DFT results

[r²SCAN] SnGe (P63mc, No. 186), uniaxial strain ε = -1% along [0001]: unit-cell edge length a = 4.324 Å, c lattice constant = 7.047 Å, mass per unit volume = 5.568 g/cm^3, average nearest-neighbour interatomic distance = 2.646 Å, minimum first-shell distance around Ge = 2.646 Å, maximum first-shell Ge–neighbour separation r_max = 2.648 Å
[r²SCAN] zirconium silicate (I41/amd, No. 141), (110) in-plane biaxial strain of -1%: unit-cell edge length a = 6.630 Å, c lattice constant = 5.936 Å, mass per unit volume = 4.667 g/cm^3, average nearest-neighbour interatomic distance = 1.706 Å, minimum first-shell distance around O = 1.620 Å, maximum first-shell O–neighbour separation r_max = 1.620 Å; vs experiment: unstrained ZrSiO4 (zircon, I41/amd): a = 6.6, c = 5.98 Å, density = 4670 kg/m³, or 4.67 g/cm³
[HSE] Ga3Al2P2Sb3 (R3m), +0.5% biaxial strain in the (0001) plane: unit-cell edge length a = 4.170 Å, c lattice constant = 50.92 Å, mass per unit volume = 4.486 g/cm^3, average nearest-neighbour interatomic distance = 2.489 Å, minimum first-shell distance around P = 2.378 Å, maximum first-shell P–neighbour separation r_max = 2.497 Å
[r²SCAN] SnGe3Si6 (Imm2, No. 44), (100) in-plane biaxial strain of +1.5%: unit-cell edge length a = 3.941 Å, unit cell dimension b = 4.026 Å, c lattice constant = 28.56 Å, mass per unit volume = 3.702 g/cm^3, average nearest-neighbour interatomic distance = 2.426 Å, minimum first-shell distance around Ge = 2.414 Å
[r²SCAN] YTl2BiS4 (P2/m, No. 10): unit-cell edge length a = 7.077 Å, unit cell dimension b = 4.065 Å, c lattice constant = 7.814 Å, mass per unit volume = 6.464 g/cm^3, average nearest-neighbour interatomic distance = 2.890 Å, interaxial angle β in the conventional cell = 107.4 °
[r²SCAN] VRuPtAu (Pmmm), -1.5% biaxial strain in the (100) plane (remark: doubtful): unit-cell edge length a = 3.880 Å, unit cell dimension b = 3.811 Å, c lattice constant = 3.986 Å, mass per unit volume = 15.33 g/cm^3, average nearest-neighbour interatomic distance = 2.719 Å, minimum first-shell distance around V = 2.719 Å
[rVV10] Mo2Se3Te (P-6m2, No. 187): unit-cell edge length a = 3.414 Å, c lattice constant = 26.82 Å, mass per unit volume = 6.825 g/cm^3, average nearest-neighbour interatomic distance = 2.620 Å
[HSE] Li3AgCl4 (I-42m): unit-cell edge length a = 5.640 Å, c lattice constant = 11.15 Å, mass per unit volume = 2.533 g/cm^3, average nearest-neighbour interatomic distance = 2.404 Å
[r²SCAN] Nb3Rh (Pm-3n): unit-cell edge length a = 5.148 Å, mass per unit volume = 9.291 g/cm^3, average nearest-neighbour interatomic distance = 2.650 Å, minimum first-shell distance around Nb = 2.574 Å, maximum first-shell Nb–neighbour separation r_max = 3.152 Å; vs experiment: a = 5.132 Å
[r²SCAN] Sn5SSe3Te (R3m, No. 160), uniaxial strain ε = +0.75% along [0001]: unit-cell edge length a = 4.253 Å, c lattice constant = 54.25 Å, mass per unit volume = 5.804 g/cm^3, average nearest-neighbour interatomic distance = 2.889 Å, minimum first-shell distance around Se = 2.873 Å, maximum first-shell Se–neighbour separation r_max = 3.225 Å
[r²SCAN] AgAl (P4mm): unit-cell edge length a = 2.866 Å, c lattice constant = 16.03 Å, mass per unit volume = 6.800 g/cm^3, average nearest-neighbour interatomic distance = 2.818 Å
[HSE] Ba2HfZrO6 (Fm-3m, No. 225), at 10 GPa: unit-cell edge length a = 8.206 Å, mass per unit volume = 7.698 g/cm^3, average nearest-neighbour interatomic distance = 2.216 Å, minimum first-shell distance around Zr = 2.061 Å, maximum first-shell Zr–neighbour separation r_max = 2.061 Å, volume strain ε_V = -5.099 %